Simulation summary

Compound	Symmetry	measured	Method	Volume [A^3/atom]
Cl2OZr	P63/mmc	-	r²SCAN+rVV10	18.6
CuNi2O3	C2/m	-	r2SCAN meta-GGA	9.3
CoGa2	Cmmm	-	GGA-PBE	14.8
V2O5 (vanadium pentoxide)	I213	V2O5 (Pmmn): volume 12.80 Å³/atom (292 K, diffraction)	r²SCAN+U	28.1